Formula & Space group & experiment & Functional & Calculated minimum direct band gap [eV] \\
\hline
ferroelectric sodium nitrite & - & optical gap = 3.14 eV (293 K) & DFT (r2SCAN) & 3.03 \\
rhombohedral copper scandium oxide & - & optical gap = 3.88 eV (3-layer polytype, powder, UV-vis absorption spectra) & hybrid DFT (HSE06) & 3.65 \\
CaPbCl$_{4}$ & C2/m, #12 & - & hybrid DFT (HSE06) & 4.79 \\
Cu$_{2}$ScInO$_{4}$ & P2/m, #10 & - & hybrid DFT (HSE06) & 2.86 \\